α-BiB3O6 in C2, monoclinic; HSEsol (remark: of the electrons alone, at long wavelengths); refractive index n: 1.78; birefringence: 0.159 [experiment: refractive index = 1.8111 (at 589 nm, middle principal value)]
smithsonite (ZnCO3); optB86b-vdW; atomic volume: 9 Å³/atom [experiment: volume = 9.39 Å³/atom (diffraction)]
rock-salt SrO in Fm-3m; PET-MAD (a learned potential that was trained on r2SCAN), at its own relaxed structure and not DFT's; ΔE_f: -3.0 eV per atom [experiment: formation enthalpy = -592 kJ/mol (NaCl type, 298 K)]
Cs2CuNbSe4 in Fddd; r2SCAN0; calculated bandgap energy: 3.5 eV
zincblende CuBr; r2SCAN+D4; bulk modulus K: 52 GPa [experiment: bulk modulus = 38.7 GPa]
skutterudite CoAs3; r2SCANh; elastic stiffness c33: 282 GPa; elastic stiffness c44: 94.5 GPa; elastic stiffness c66: 94.5 GPa
hcp Gd; vdW-DF3-opt2; isotropic modulus of rigidity: 23.3 GPa; E (polycrystalline average): 57.8 GPa; Poisson's ratio (polycrystalline average): 0.241; elastic stiffness c11: 72.3 GPa; elastic stiffness c12: 25.0 GPa; elastic stiffness c13: 16.4 GPa [experiment: shear modulus = 22.3 GPa (hcp, 293 K), Young's modulus = 56.2 GPa (low reliability), Poisson's ratio = 0.26 (hcp), C11 = 67.83 GPa (quoted from Palmer), C12 = 25 GPa (hcp, single crystal, 298 K), C13 = 20.7 GPa (hexagonal, single crystal, 298 K)]
bismuth cadmium sulfide Bi2CdS4 in C2/m, monoclinic; r2SCANh; lattice parameter a: 13.146 Å; length of lattice vector b: 3.987 Å; c-axis length: 14.952 Å; unit-cell angle β: 115.64 degrees [experiment: a = 13.12, b = 3.986, c = 14.623 Å (single crystal, 296.2 K, single-crystal X-ray diffraction, on the paper's own axes)]
fluorite-type PbF2; r2SCAN+D3; ε(0): 28 [experiment: static permittivity = 29.3 (cubic)]
K2EuSiSe5 in P21/c, monoclinic; rVV10; ΔE_f: -1.1 eV per atom
AlVTe2O8 in P21/c, monoclinic; r²SCAN; atomic volume: 13 Å³/atom [experiment: volume = 13.05 Å³/atom (298 K, diffraction)]
inverse spinel CoFe2O4 in Imma, orthorhombic; r2SCANh; bulk modulus K: 201 GPa [experiment: CoFe2O4 (Fd-3m): bulk modulus = 185.7 GPa]
sodium titanium oxide Na2Ti6O13 in C2/m, monoclinic; HSEsol; calculated bandgap energy: 4.7 eV [experiment: band gap = 3.5 eV (powder)]
BaTiSi3O9 in P-6c2; BLYP; atomic volume: 14 Å³/atom [experiment: volume = 13.31 Å³/atom (diffraction)]
rock-salt MgS in Fm-3m; PBE0; maximum phonon frequency at Γ with the non-analytical term correction: 408 cm^-1; LO(Γ) frequency: 408 cm^-1 [experiment: zone-centre LO phonon = 430 cm⁻¹ (NaCl type)]
orthorhombic perovskite NdGaO3; PBE+D3; lattice parameter a: 5.570 Å; length of lattice vector b: 7.754 Å; c-axis length: 5.442 Å [experiment: a = 5.498 Å (295 K, X-ray Bond method, on the paper's own axes)]